Simulation summary

According to PBE, LiClO4 (lithium perchlorate) in Pnma has a lattice constant a of 8.771 Å, a lattice constant b of 7.053 Å and a lattice constant c of 4.960 Å. Measurements on LiClO4 (Pnma) find a = 8.657, b = 6.913, c = 4.832 Å (diffraction, on the paper's own axes).
At the r2SCAN+D3 level, delafossite silver indium oxide in R-3m shows a lattice constant a of 3.269 Å and a lattice constant c of 18.922 Å. In experiments on it, a = 3.276, c = 18.875 Å (3-layer polytype, powder X-ray diffraction).
According to HSEsol, α-diantimony tritelluride has a lattice constant a of 4.244 Å and a lattice constant c of 30.526 Å. In the lab, Sb2Te3 (R-3m) shows a = 4.264, c = 30.424 Å.
At the LDA level, Ti3GeC2 in P63/mmc shows a lattice constant a of 3.041 Å and a lattice constant c of 17.542 Å. In the lab, Ti3GeC2 (P63/mmc) shows a = 3.07, c = 17.76 Å.
According to PBEsol, CdSiP2 in I-42d has a lattice constant a of 5.644 Å and a lattice constant c of 10.497 Å. Experiment gives CdSiP2 (I-42d) a = 5.678 Å.
At the PBE+D3 level, ZB gallium monoarsenide shows a lattice constant a of 5.675 Å. When GaAs (F-43m) is measured, a = 5.65 Å (zincblende, 298 K).
According to SCAN, wurtzite zinc monosulfide has a lattice constant a of 3.794 Å and a lattice constant c of 6.227 Å. When it is measured, a = 3.82, c = 6.26 Å (wurtzite, 300 K).
According to r2SCANh, MgTe2O5 in Pbcn has a lattice constant a of 7.272 Å, a lattice constant b of 10.673 Å and a lattice constant c of 5.972 Å. When it is measured, a = 7.239, b = 10.658, c = 5.988 Å (295 K, diffraction, on the paper's own axes).